First-principles data

V₃BaO₆ (Immm) / r2SCAN / bulk modulus B_0 167 GPa
Ba₈Sr₇MoO₃₂ (P1) / r2SCAN / average volume per atom 16.2 Å^3/atom
Sc₅Se₆ (C2/m) / r2SCAN+rVV10 / bulk modulus B_0 75 GPa
monoclinic wolframite scandium niobate / HSE06 (on a learned potential's structures, which DFT didn't relax again where its forces were small, with any size correction from that potential's own relaxations, and in HSE06's lattice) / HSE06 migration barrier of interstitial H along the lowest-energy path 0.801 eV
BiMoO4 (P-1) / G0W0 with spin-orbit coupling / theoretical E_g 2.33 eV
Be₂MgTe₃ (Cc), (101) slab / r2SCAN+rVV10 / electron affinity (semilocal DFT) 3.18 eV / ionisation energy I at the semilocal level 5.56 eV
LaLiAs (P6̄m2) / r2SCAN+rVV10 / largest atomic magnetic moment 0.30 μB / μ_0M 0.16 T / spin polarization ratio at the Fermi energy (absolute value) 37 % / ferromagnetic stabilization energy relative to the lowest competing magnetic order 6 meV per magnetic atom
AgPt₅Si (P4/mmm), (112) slab / PBEsol / surface formation energy 1.65 J/m²
Sr₂RbAs₅ (Cmc2₁) / r2SCAN+rVV10 / average volume per atom 27.9 Å^3/atom
ordered Mg₀.₅Zn₀.₅O (I4̄2d) / r2SCAN+rVV10 / bulk modulus B_0 139 GPa
strontium metatantalate (Pbam) / HSE06 / theoretical E_g 4.69 eV; vs experiment: SrTa2O6 (phase not stated): band gap = 4.4 eV (powder)
Sr12Co10O27 (P1) / r2SCAN / formation energy per atom -2.21 eV/atom
SnIn₃O₆ (R3̄), (213̄4) slab / r2SCAN / surface formation energy 0.64 J/m²
In₂Pd₃La (P6/mmm) / r2SCAN / formation energy per atom -0.69 eV/atom
CuNi7S16 (P-1) / HSEsol / average volume per atom 15.2 Å^3/atom
Ni₃K₂F₈ (R3̄m) / r2SCAN+U / bulk modulus B_0 52 GPa
Ir₄Co (R3̄m) / r2SCAN / average volume per atom 13.7 Å^3/atom
InCd₂AgSe₄ (I4̄2m) / r2SCAN+rVV10 / formation energy per atom -0.61 eV/atom
ordered In₀.₂₅Al₀.₇₅P (P4̄3m), Ca-on-In substitution (CaIn) / r2SCAN, against HSE06's band edges / acceptor ionization energy ΔE_A from the valence band edge 0.56 eV / deepest defect transition level, from the nearer of the VBM and CBM 0.56 eV / defect-related photoluminescence (PL) peak energy 1.60 eV / classical carrier capture barrier ΔE_b 2.51 eV
LaMgGa3O7 (Cmm2) / DD-r2SCANH with spin-orbit coupling / smallest vertical gap relative to the band gap E_g, both from DD-r2SCANH 0.00 eV
AlAsO3 (Pnma) / HSE06 / net magnetic moment μ 0.00 μB/atom
Hf8Ti15OsO48 (P1) / r2SCAN (remark: the magnetic order is undecided) / net magnetic moment μ 0.03 μB/atom
BaAgSF (P4/nmm) / HSEsol / formation energy per atom -2.22 eV/atom
TlCuSe2 (I-42d) / r2SCAN / formation energy per atom -0.30 eV/atom; vs experiment: formation enthalpy = -97.91 kJ/mol (298 K, EMF with Cu4RbCl3I2 solid electrolyte)